First-principles data

At the DFT-HSE06 level, the Ta-Co-Pd compound TaCoPd₆ (P-6m2) (on the lattice of TaNbPd6) shows a total magnetic moment per atom of 0.3 μ_B/atom. At the DFT-HSE06 level, As₂La₂MnS₂Zn (P-4m2) shows a maximum local spin moment of 4.236 μ_B. According to DFT-r2SCAN, trirutile O₆Ta₂V (+2% biaxial strain in the (100) plane, other dimensions held) (remark: not the ground state) has an average nearest-neighbor distance of 2.017 Å, a min. O–1NN distance of 1.993 Å and a maximum distance from O to its first-shell neighbors of 2.162 Å. According to DFT-HSE06, Mg2RhAl3 (R-3m) has a V/N of 17 A^3/atom. According to WC, ordered Mg₀.₃₇₅Cd₀.₂₅Zn₀.₃₇₅O (Cm) has a direction-averaged hole mass mh (harmonic mean) of 0.796 m_0. According to DFT-PBEsol, the yttrium silver oxide YAgO₃ (R-3c) (on the lattice of YCuO3) has a 589 nm reflectivity of 54.88 %, a refractive index at 589 nm of 0.682, an imaginary refractive index (589 nm) of 1.794, a refractive index at 193 nm of 2.421 and an imaginary refractive index (193 nm) of 0.829. At the DFT-PBEsol level, ordered KLi₂Sb₀.₅As₀.₅ (Pmm2) (+0.75% biaxial strain in the (001) plane) shows a 50th-percentile optical transition energy of 3.380 eV, an elastic strain energy of 0.350 meV per atom and an average in-plane normal stress (+ tensile, − compressive) of 0.354 GPa. According to HSE06+D3, H₁₆Na₂O₁₂S (P-1) (+2.25% biaxial strain in the (001) plane) has an electron effective mass of 0.52 m_0. According to DFT-HSE06, BaBrO₆Rh (P312) has a theoretical direct gap Eg,dir of 2.791 eV, a direction-averaged hole mass mh (harmonic mean) of 3.517 m_0, a Voigt–Reuss–Hill shear modulus of 45.53 GPa, a VRH-averaged elastic modulus E of 120.0 GPa, an elastic stiffness coefficient c11 of 223.1 GPa and an elastic stiffness coefficient c12 of 112.6 GPa. According to DFT-HSE06, ordered Cd₀.₁₂₅Zn₀.₈₇₅O (P3m1) (+2% biaxial strain in the (11-20) plane) has a theoretical band gap of 1.7 eV. According to MACE-MPA-0 (machine-learned potential), the Pt-Co-Sn compound Pt₅Co₂Sn (I4/mmm) has a V/N of 15 A^3/atom. At the MACE-MPA-0 (machine-learned potential) level, Cs3Na3As2 (P3m1) shows an elastic stiffness coefficient c44 of 4.73 GPa, a ν_VRH of 0.226, a polycrystalline longitudinal elastic wave velocity vl of 2.270 km/s, a polycrystalline transverse sound velocity of 1.351 km/s and a θD^el of 129.6 K. At the MACE-MPA-0 (machine-learned potential) level, Cs₂Ge₂Se₅ (P2₁/c) (remark: without LO-TO splitting) shows a highest phonon wavenumber at q = 0 (without LO–TO splitting) of 302 cm^-1. According to DFT-HSE06, ordered In₀.₂₅Al₀.₅Ga₀.₂₅As₀.₅Sb₀.₅ (Cm) has a theoretical direct gap Eg,dir of 1.039 eV and a 50th-percentile optical transition energy of 4.215 eV. At the DFT-r2SCAN level, the lead ruthenium oxide PbRuO₃ (Pnma) (at 8 GPa) (remark: doubtful) shows a V/N of 12 A^3/atom. According to DFT-PBEsol, the sodium beryllium phosphide NaBe₄P₃ (R-3m) has a V/N of 14 A^3/atom. At the DFT-r2SCAN level, MgBi2O6 (P42/mnm) (-1% biaxial strain in the (001) plane) shows a lattice strain Δd/d0 of the (001) planes of 0.715 %. At the MACE-MPA-0 (machine-learned potential) level, the strontium scandium zirconium oxide Sr₃Sc₂ZrO₉ (P-3m1) shows a lowest zone-center optical phonon frequency (negative if imaginary) of -135.7 cm^-1. At the rVV10 level, C₄H₂₄Cl₂N₈NiO₈S₄ (P-1) shows a total magnetic moment per atom of 0.0 μ_B/atom. According to DFT-PBEsol, Zr5Tl (Amm2) has a V/N of 22 A^3/atom. At the PBEsol+DMFT level, the nickel cobalt germanide NiCo₄Ge₂ (R-3m) (+0.75% biaxial strain in the (0001) plane) shows a highest long-lived on-site d-electron moment in the paramagnetic (PM) phase of 0.323 μ_B, a max. d-shell μ_inst of 1.429 μ_B and a quasi-particle mass in units of the bare band mass of 1.685. According to r2SCAN+rVV10, the Ag-Ga compound Ag₈Ga (I4/mmm) has a density of states within about 0.2 eV of the Fermi energy of 0.284 states/eV per atom. According to M06-SX, the potassium silver hafnium telluride KAg₃HfTe₄ (P-43m) has a theoretical direct gap Eg,dir of 3.088 eV and a direction-averaged hole mass mh (harmonic mean) of 0.506 m_0. When SrSnO3 (Pnma) is measured, the volume is 13.07 Å³/atom (diffraction). At the SOGGA11 level, the strontium tin oxide SrSnO₃ (R-3) shows a V/N of 16 A^3/atom. According to DFT-PBEsol, the barium zirconium oxide BaZrO₃ (I4/mcm) has an elastic stiffness coefficient c11 of 264.4 GPa, an elastic stiffness coefficient c12 of 93.28 GPa, an elastic stiffness coefficient c13 of 94.60 GPa and an elastic stiffness coefficient c33 of 324.1 GPa. At the TASK level, the magnesium manganese oxide Mg₇MnO₈ (P4/mmm) (+1% uniaxial strain along [110]) shows a total magnetic moment per atom of 0.3 μ_B/atom. According to DFT-PBEsol, BaYNaSe3 (Cmcm) has a formation enthalpy of -1.7 eV per atom. According to DFT-HSE06, the strontium lead tin oxide Sr₃PbSn₂O₉ (P-3m1) (at 4 GPa) has a V/N of 14 A^3/atom. At the DFT-r2SCAN level, O₅SeTi (C2/c) shows a direction-averaged hole mass mh (harmonic mean) of 1.685 m_0. According to DFT (LDA), the cesium hydride CsH (Pm-3m) (remark: without LO-TO splitting) has a highest phonon wavenumber at q = 0 (without LO–TO splitting) of 419 cm^-1. At the r2SCAN+D3(BJ) level, S₂Se₂Te₂Zr₃ (P3m1) (P3m1 order with 16% unlike pairs) (remark: doubtful: a label or description may not fit the structure that was computed) shows a theoretical band gap of 0.0 eV. At the DFT-PBEsol level, the Pt-Cd-Ag compound PtCd₂Ag₂ (Cm) shows a V/N of 17 A^3/atom.